Formula	Symmetry	System	Theory	Remark	Result	lab value
ordered Si0.5Sn0.5	Fm-3m	-	LDA	-	energy of formation 0.27 eV/atom	-
ordered Hg0.5Zn0.5Te	P3m1	ε = +1.5% along [0001], all other strain components zero	Stillinger-Weber (force field)	-	energy relative to the unstrained cell 1.486 meV/atom; uniaxial stress, positive in tension 1.028 GPa	-
InAl2GaO6	R3	-	BLYP+D3(BJ)	-	calculated smallest direct gap 3.013 eV	-
ordered Mg0.5Zn0.5O	P4/mmm	-2.4% axial strain in the [110] direction	PBE	-	mean transverse strain 0.834 %	-
AlInN3Sc	Imm2	+2.4% axial strain in the [001] direction	SevenNet-l3i5+D3(BJ) (machine-learned potential)	-	energy relative to the unstrained cell 5.430 meV/atom; uniaxial stress, positive in tension 6.575 GPa	-
FeO2Sr	P4/mmm	under biaxial strain of +1.6% in the (001) plane	PBEsol	-	net moment 0.78 μB/atom	-
Ni3Zr	Pm-3m	-	AM05	doubtful: the average over energy may be far from the value at the Fermi level itself, and can even change the other way	density of states within about 0.2 eV of the Fermi level 1.201 states/eV per atom; mean Fermi velocity 1.156 10⁵ m/s	-
Co2Pd	P-3m1	-	PBE	doubtful: it includes the strain energy of another functional's geometry	energy of formation 0.10 eV/atom	-
CoTiF6	Fm-3m	-3% biaxial strain in the (001) plane	AM05	not the ground state	calculated band gap 0.00 eV	-
CuAu-ordered InGaP2	P-4m2	-	GW (G0W0@PBEsol)	-	calculated smallest direct gap 1.508 eV	Ga0.5In0.5P (alloy, F-43m): band gap = 1.9 eV (298 K, direct, random alloy (disordered Ga/In))
TaZr3N4	R-3m	-	LDA	-	energy of formation -2.23 eV/atom	-
C3Nb4Si	P63/mmc	-2% axial strain in the [0001] direction	PBEsol	-	volume 12.2 Å³/atom	-
CdGeN2	P3m1	+3% biaxial strain in the (10-10) plane	LDA	-	energy relative to the unstrained cell 18.35 meV/atom; mean in-plane stress, positive in tension 7.248 GPa	-
α-GeSe	-	-	GW (G0W0@PBE)	-	calculated band gap 1.17 eV	band gap = 1.08 eV (powder, optical reflectance)
ordered NiSi0.5Ge0.5	Pmc21	-1.5% axial strain in the [010] direction	PBE	-	lattice constant a 3.476 Å; lattice constant b 5.642 Å; lattice constant c 5.259 Å; density 7.023 g/cm³; mean distance to the nearest neighbour 2.315 Å; shortest distance from Ge to its first shell of neighbours 2.342 Å	-
AsGaInP	R3m	-	PET-MAD-S 1.6 (machine-learned potential)	-	lowest optical phonon at the zone centre (negative if imaginary) 60.18 cm⁻¹	-